Simulation summary

- Mn6NaO18Sr5 (space group P6_3/mcm): DFT (r2SCAN) B0 136 GPa
- AgCu24O32Sr7 (space group Cmmm): r2SCAN+U B0 95 GPa
- LaNiO3 (space group Pbcm): DFT (r2SCAN) B0 129 GPa [lab value: LaNiO3 (R-3c): bulk modulus 188 GPa (powder, room-temperature measurement)]
- Ba4Mn4MoO28P7 (space group P1): r2SCAN+U B0 53 GPa